In₂PbGeTe₂ (Cm), (001) plane strained biaxially by +3% | vdW-DF3-opt2 | volume 36 Å³ per atom
CaPdH₆ (R3̄m) | PET-MAD-S 1.6 (machine-learned potential) | volume 9 Å³ per atom
Ti2WMoC4 (P2/m) | DFT-PBEsol | volume 10 Å³ per atom
ZnAl2Se4 (P-42m) | MS1 | volume 24 Å³ per atom [expt.: ZnAl2Se4 (I-4): volume = 23.58 Å³/atom (diffraction)]
Cr2WRh9 (P-3m1) | HISS (remark: doubtful: the cell isn't fully relaxed) | volume 14 Å³ per atom
InAl5PAs5 (Pmm2), at 8 GPa | DFT-PBEsol | volume 21 Å³ per atom
LaPdGaZn (R3m) | DFT-PBEsol | volume 20 Å³ per atom
ZrTa₃Al₂ (Fmm2) | PET-OMat-S (machine-learned potential) | volume 18 Å³ per atom
Mg₂CdP₂ (P3m1) | DFT-r2SCAN | volume 20 Å³ per atom
CsLi₂TaS₄ (I4̄2m) | DFT-PBEsol | volume 25 Å³ per atom
MoSnO₄ (P2₁3) | r2SCAN+rVV10 | volume 16 Å³ per atom
zinc-blende BeTe | GFN1-xTB (tight binding) | volume 21 Å³ per atom
Ba₂SrNBi (P4/mmm) | DFT (LDA) | volume 30 Å³ per atom
BaGaAlSe4 (P4/nbm), +0.75% biaxial strain in the (001) plane | r2SCAN+D3(BJ)-ATM+SOC | volume 29 Å³ per atom
half-Heusler NbIrSn, (001) plane strained biaxially by -0.8% | optB86b-vdW | volume 20 Å³ per atom
NbMo (Fd3̄m) | PET-OMAD-S (machine-learned potential) | volume 16 Å³ per atom
GaIn₃P₄ (Pmn2₁) | DFT-HSE06 | volume 24 Å³ per atom
Ca₂La₄Pd₅Pt (I4/mmm) | DFT-HSE06 | volume 24 Å³ per atom
Ca3MgO4 (Cmmm) | MACE-MPA-0 (machine-learned potential) | volume 13 Å³ per atom
TiSiC₂ (P3m1), at a pressure of 3 GPa | PET-OMAD-S (machine-learned potential) | volume 11 Å³ per atom
TiAl3-type TaPt₃ | MACE-MPA-0 (machine-learned potential) | volume 16 Å³ per atom [expt.: TaPt3 (Pmmn): volume = 15.39 Å³/atom (diffraction)]
Cs₂AgScCl₆ (Fm3̄m) | DFT-PBEsol | volume 27 Å³ per atom
Cd₄Bi₆O₁₃ (Amm2) | DFT-PBEsol | volume 16 Å³ per atom
Y₂Ir₂In (Immm), (100) plane strained biaxially by -3% | DFT-r2SCAN | volume 21 Å³ per atom
Na₂LiRhH₆ (P3̄m1), (0001) plane strained biaxially by +0.8% | PET-MAD-S 1.6 (machine-learned potential) | volume 12 Å³ per atom
LaRuBN (P4/nmm) | optPBE-vdW | volume 14 Å³ per atom
V₂Fe (P3̄m1) | r2SCAN-L | volume 12 Å³ per atom
Si (P6̄2m) | PET-OMAD-S (machine-learned potential) (remark: doubtful: it relaxed to a cell whose proportions differ from the given one's by over 8%) | volume 14 Å³ per atom [expt.: Si (Fd-3m): volume = 20.02 Å³/atom (diffraction)]
Ti₅S₂Se₆Te₂ (P3m1) | r2SCAN+rVV10 | volume 23 Å³ per atom
TaW₄Mo (Pm) | PET-OMAD-S (machine-learned potential) | volume 16 Å³ per atom
epsilon-Ti2N (P42/mnm), -0.75% uniaxial strain along [110] | GFN1-xTB (tight binding) | volume 12 Å³ per atom [expt.: unstrained Ti2N (P42/mnm): volume = 12.37 Å³/atom (diffraction)]
V2CSe2 (R-3m) | HSE06+D3(BJ) | volume 14 Å³ per atom